| Formula | Space group | System | Method | Remark | Result | expt. |
|---|---|---|---|---|---|---|
| PtNi₄Zn₅ | C2/m | uniaxial strain ε = +1.5% along [100] | PET-OMat-S (machine-learned potential) | - | strain energy Es 0.965 meV atom⁻¹; stress along the uniaxial loading direction (positive for tension) 1.670 GPa | - |
| La2YLuO6 | Pm | -2.4% uniaxial strain along [010] | DFT-PBE | - | strain energy Es 0.472 meV atom⁻¹; stress along the uniaxial loading direction (positive for tension) -0.231 GPa | - |
| MnZnO₃ | R32 | biaxial ε∥ = +3%, (0001) plane | DFT-HSE06 | - | net magnetic moment μ 0.00 Bohr magnetons per atom | - |
| CaV₂O₆ | C2/m | uniaxial strain ε = +0.5% along [001] | DFT-PBEsol | - | unit-cell edge length a 10.32 Å; cell parameter along the b axis 3.626 Å; unit-cell edge length c 7.196 Å; ρ_calc 3.003 g/cm³; mean nearest-neighbour (NN) spacing 1.775 Å; shortest bond length from O to its first coordination sphere 1.623 Å | CaV2O6 (C2/m): a = 10.049, b = 3.671, c = 7.033 Å (powder XRD, on the paper's own axes) |
| half-Heusler ZrCoAs | - | - | PET-OMat-S (machine-learned potential) | - | formation enthalpy -0.88 eV atom⁻¹ | - |
| InAl₃PAs₃ | Pm | uniaxial strain ε = -1.6% along [001] | DFT-PBEsol | - | maximum first-shell bond length around aluminum 2.477 Å; mean lateral strain ε_lat 0.432 % | - |
| Co₃GeSnS₂ | R-3m | biaxial ε∥ = -1.5%, (0001) plane | DFT-PBEsol | - | out-of-plane strain ε⊥ for the (0001) orientation 1.113 % | - |
| CrFeO₃ | R3c | - | DFT-PBE | - | largest atomic spin magnetic moment 3.629 μ_B | - |
| Ru₂Co₅Ni | P4/mmm | - | DFT-r2SCAN | - | net magnetic moment μ 1.28 Bohr magnetons per atom | - |
| RhRu2Al6 | C2/m | at 15 GPa | DFT-PBE | doubtful | N(E) within ~0.2 eV of EF 0.309 states/eV per atom | - |
| Mg2Zn3S4Se | R3m | - | DFT-r2SCAN | - | min. optical phonon freq. at Γ (imag. as negative) 40.24 1/cm | - |
| InAl₅P₆ | P3m1 | - | DFT-PBEsol | - | formation enthalpy -0.49 eV atom⁻¹ | - |
| Zr₂Co₂PSb | R3m | - | PET-OMat-S (machine-learned potential) | - | atomic volume 17.1 A^3/atom | - |
| Cs4P3Br3 | Cm | - | DFT-PBE | doubtful | effective mass of electrons 1.59 m₀ | - |
| ZrNbO4 | P-4m2 | -0.75% biaxial strain in the (001) plane | DFT-r2SCAN | - | strain energy Es 2.491 meV atom⁻¹; mean in-plane stress (negative in compression) -4.596 GPa | - |
| La₂PdCuSb₄ | P-4m2 | biaxial ε∥ = +1.5%, (001) plane | DFT-PBEsol | - | N(E) within ~0.2 eV of EF 0.410 states/eV per atom; strain energy Es 3.398 meV atom⁻¹; mean in-plane stress (negative in compression) 1.522 GPa | - |
| LuCoIn4 | P2/m | - | DFT-PBE | - | largest atomic spin magnetic moment 0.690 μ_B | - |
| TaPtTe₄ | P2/m | pressure: 6 GPa | PBE+D3(BJ) | - | N(E) within ~0.2 eV of EF 0.572 states/eV per atom | - |
| NbWO₄ | Cmmm | - | PET-MAD-S 1.6 (machine-learned potential) | - | atomic volume 11.4 A^3/atom | - |
| Co3Cu | P-6m2 | - | SevenNet-0 (machine-learned potential) | - | elastic stiffness constant C44 21.08 GPa; Poisson's ratio (Voigt–Reuss–Hill average) 0.368; polycrystalline longitudinal sound velocity 5.136 km s⁻¹; polycrystalline shear wave velocity 2.345 km s⁻¹; Debye temperature from elastic constants 353.0 K | - |
| HgZn₃S₃Te | Cm | - | HSEsol | - | calculated smallest valence-to-conduction band gap at the same k-point 0.847 eV | - |
| Fe₂Ni | Cmmm | - | SevenNet-l3i5 (machine-learned potential) | - | energy relative to the I4/mmm ordering -46.01 meV atom⁻¹ | - |
| TiGe | P6₃/mmc | starting from the NiAs-type structure | PET-OMAD-S (machine-learned potential) | - | atomic volume 17.4 A^3/atom | - |
| HfTaAl₃C₄ | P-6m2 | uniaxial strain ε = +0.8% along [1-100] | SevenNet-l3i5 (machine-learned potential) | - | atomic volume 11.6 A^3/atom | - |
| GeO | - | two-dimensional structure | SevenNet-0 (machine-learned potential) | without LO-TO splitting | ω_max(Γ) 441 1/cm | - |
| TiZr₂NbSi₄ | Pmmm | biaxial ε∥ = +1.2%, (001) plane | DFT-PBEsol | - | atomic volume 16.3 A^3/atom | - |
| Sc₅CoSb₃ | P6₃/mcm | - | DFT-PBE | doubtful | net magnetic moment μ 0.09 Bohr magnetons per atom | - |
| Ge₂ZrSnO₆ | Fm-3m | - | DFT-PBE | - | min. optical phonon freq. at Γ (imag. as negative) -259.9 1/cm | - |
| MnPt | P4/mmm | - | DFT-PBEsol | doubtful: the run may have ended in a false, metastable or unconverged electronic or spin state | N(E) within ~0.4 eV of EF 0.592 states/eV per atom; largest atomic spin magnetic moment 3.443 μ_B | ordered moment = 4.3 μB (for Mn, at room temperature) |
| RuCo₂PdSi₈ | Pmmm | - | DFT-r2SCAN | - | ρ_calc 5.516 g/cm³; mean nearest-neighbour (NN) spacing 2.321 Å; unit-cell edge length a 3.764 Å; cell parameter along the b axis 5.858 Å; unit-cell edge length c 7.509 Å; mean bond length between the Pd site and its 8 nearest neighbours 2.500 Å | - |
| VOCl | Pmmn | biaxial ε∥ = -1.6%, (001) plane | LAK | - | largest atomic spin magnetic moment 1.862 μ_B | unstrained VOCl (Pmmn): ordered moment = 1.3 μB (for V, 2 K, neutron powder diffraction) |
| CdZn₃Sn₂O₈ | Imm2 | - | DFT-PBEsol | - | formation enthalpy -1.54 eV atom⁻¹ | - |